First-principles data

crystal & symmetry & system & functional & remark & result & experimental value \\
\hline
A15 V3Pd & Pm-3n & +3.38% shear strain between [001] and [110] & WC & - & density of states within about 0.2 eV of the Fermi energy 1.613 states/eV per atom & - \\
rhombohedral Ga₄AlN₂As₃ & R3m & under 10 GPa & DFT (LDA) & - & density of states within about 0.2 eV of the Fermi energy 0.076 states/eV per atom & - \\
tetragonal WMo₄Si₃ & I4/mcm & - & DFT-PBEsol & doubtful: two programs disagree under PBEsol & k at 589 nm 2.672 & - \\
tetragonal MgFeSn & P4/nmm & uudd state & TM & - & largest local spin magnetic moment μ_spin 2.311 μ_B & - \\
Ni2HfSi & Pmma & - & MACE-MPA-0 (machine-learned potential) & - & formation energy -0.57 eV/atom & - \\
trigonal AuNi₂InSn₄ & P3̄m1 & - & SOGGA & doubtful: it includes the strain energy of another functional's geometry & formation energy -0.24 eV/atom & - \\
orthorhombic Ag₂InF₅ & Cmcm & (010) biaxial strain, ε = +0.5% & evGW0@r²SCAN & - & calculated lowest direct bandgap 4.437 eV & - \\
InNbO4 & P2/c & - & hybrid DFT (HSE06) & - & formation energy -2.39 eV/atom & - \\
Cs2LuScSe4 & R-3m & - & hybrid DFT (HSE06) & - & incompressibility 39 GPa & - \\
tetragonal Pd₅Cu₂Sb & I4/mmm & - & PBEsol+SOC & - & calculated bandgap 0.00 eV & - \\
orthorhombic Ba₃Pb₂Si₂ & Immm & - & DFT (r2SCAN) & - & formation energy -0.54 eV/atom & - \\
TiMo & C2/m & - & hybrid DFT (HSE06) & - & density of states within about 0.2 eV of the Fermi energy 0.924 states/eV per atom & - \\
tetragonal Na₂InGaTe₄ & I4̄2m & - & DFT (r2SCAN) & - & formation energy -0.70 eV/atom & - \\
rhombohedral SnPb₄Se₅ & R3̄m & uniaxial [11̄00] strain of -2.4% & DFT (r2SCAN) & - & E_strained − E_unstrained 3.123 meV atom⁻¹; uniaxial normal stress (compression negative) -1.392 GPa & - \\
AuBi2S3F & P21/m & - & PET-MAD-S 1.6 (machine-learned potential) & without LO-TO splitting & highest optical phonon frequency at Γ 307 cm⁻¹ & - \\
trigonal TaNb₆VC₄ & P3m1 & - & PET-OMAD-S (machine-learned potential) & without LO-TO splitting & highest optical phonon frequency at Γ 654 cm⁻¹ & - \\
orthorhombic Ga₂TaPO₈ & Cmmm & under 6 GPa & vdW-DF-C09 & - & atomic volume 9.6 Å³/atom & - \\
Pt5CuP & P4/mmm & +2.4% uniaxial strain along [100] & DFT-PBEsol & - & density of states within about 0.2 eV of the Fermi energy 0.790 states/eV per atom; E_strained − E_unstrained 3.696 meV atom⁻¹; uniaxial normal stress (compression negative) 3.802 GPa & - \\
orthorhombic NbW₂Pt₂Al₄ & C222 & under 8 GPa & hybrid DFT (HSE06) & doubtful: the average over energy may be far from the value at the Fermi level itself, and can even change the other way & density of states within about 0.2 eV of the Fermi energy 0.416 states/eV per atom & - \\
hexagonal Ag₃Ge & P6₃/mmc & - & PET-OMat-S (machine-learned potential) & - & modulus of rigidity (Hill average) 8.40 GPa; E_VRH 24.32 GPa; elastic stiffness coefficient c11 95.83 GPa; elastic stiffness coefficient c12 78.22 GPa; elastic stiffness coefficient c13 60.81 GPa; elastic stiffness coefficient c33 98.25 GPa & - \\
tetragonal Pd₁₂In₃Sn & P4/mmm & - & SevenNet-l3i5 (machine-learned potential) & - & incompressibility 145 GPa & - \\
orthorhombic Au₃InSb₂ & Cmcm & uniaxial [100] strain of +2% & DFT (LDA) & - & density of states within about 0.4 eV of the Fermi energy 0.371 states/eV per atom & - \\
monoclinic LuScGe₂O₇ & C2 & - & MACE-MPA-0+D3(BJ) (machine-learned potential) & - & incompressibility 143 GPa & - \\
tetragonal TaAg₈ & I4/mmm & +1.6% (001) biaxial strain, out-of-plane dimension fixed & DFT-PBEsol & - & density of states within about 0.2 eV of the Fermi energy 0.645 states/eV per atom; E_strained − E_unstrained 6.671 meV atom⁻¹; mean in-plane stress σ_∥ (positive = tensile) 3.757 GPa & - \\
α-molybdenum monoboride & - & -4.5% axial strain along [001] at fixed cross-section & mBEEF & - & density of states within about 0.2 eV of the Fermi energy 0.296 states/eV per atom; E_strained − E_unstrained 43.04 meV atom⁻¹; uniaxial normal stress (compression negative) -31.80 GPa & - \\
orthorhombic W₂Co₃PtNi₂ & Pmm2 & - & PET-OMat-S (machine-learned potential) & - & atomic volume 12.5 Å³/atom & - \\
tetragonal Ni₉AuSn₂ & P4/mmm & - & SevenNet-l3i5 (machine-learned potential) & - & formation energy -0.11 eV/atom & - \\
Ba2Sc2O5 & P4/mmm & at 3 GPa & MS2 & doubtful & m_h* (harmonic average over directions) 1.118 m₀ & - \\
In5GaTe8 & I-4 & - & MACE-MPA-0 (machine-learned potential) & - & formation energy -0.29 eV/atom & - \\
ZrTiO4 & R-3m & - & r²SCAN+rVV10 & - & calculated bandgap 1.95 eV & ZrTiO4 (alloy, Pbcn): band gap = 3.65 eV (diffuse reflectance at room temperature) \\
tetragonal K₂TeAt₆ & I4/m & - & DFT-PBEsol & doubtful & m_h* (harmonic average over directions) 0.390 m₀ & - \\
cubic MoPt₃ & Pm3̄m & - & MACE-MPA-0 (machine-learned potential) & - & incompressibility 273 GPa & - \\